Comparing methods with experiment: volume

### Bi4Cu4S9 (Pnma)
| source | value | notes |
|---|---|---|
| r2SCAN | 21.38 Å³/atom | calculated |
| experiment | 21.58 Å³/atom | diffraction |

### SrTb2O4 (Pnma)
| source | value | notes |
|---|---|---|
| r2SCAN | 14.79 Å³/atom | calculated |
| experiment | 14.91 Å³/atom | diffraction |

### PrRuSi (P4/nmm)
| source | value | notes |
|---|---|---|
| PBE | 21.13 Å³/atom | calculated |
| PBEsol | 19.42 Å³/atom | calculated |
| r2SCAN | 20.98 Å³/atom | calculated |
| experiment | 20.15 Å³/atom | diffraction |

### ErTi2Ga4 (I4/mmm)
| source | value | notes |
|---|---|---|
| PBE | 17.74 Å³/atom | calculated |
| r2SCAN | 17.45 Å³/atom | calculated |
| PBEsol | 17.09 Å³/atom | calculated |
| experiment | 17.57 Å³/atom | diffraction |

### YbMn2Ge2 (I4/mmm)
| source | value | notes |
|---|---|---|
| PBEsol | 16.09 Å³/atom | calculated |
| r2SCAN | 18.21 Å³/atom | calculated |
| PET-OMat-S (machine-learned potential) | 16.35 Å³/atom | calculated |
| experiment | 17.89 Å³/atom | diffraction |

### NpOSe (P4/nmm)
| source | value | notes |
|---|---|---|
| r2SCAN | 17.71 Å³/atom | calculated |
| SevenNet-0 (machine-learned potential) | 17.72 Å³/atom | calculated |
| PBEsol | 16.65 Å³/atom | calculated |
| experiment | 17.31 Å³/atom | 100 K, diffraction |

### KBaFeO3 (Cmce)
| source | value | notes |
|---|---|---|
| PBE+U | 18.52 Å³/atom | calculated |
| r2SCAN+U | 17.92 Å³/atom | calculated |
| experiment | 17.81 Å³/atom | diffraction |

### C4H18CaCl2O8 (C2/c)
| source | value | notes |
|---|---|---|
| r2SCAN+rVV10 | 9.01 Å³/atom | calculated |
| experiment | 9.49 Å³/atom | 293 K, diffraction |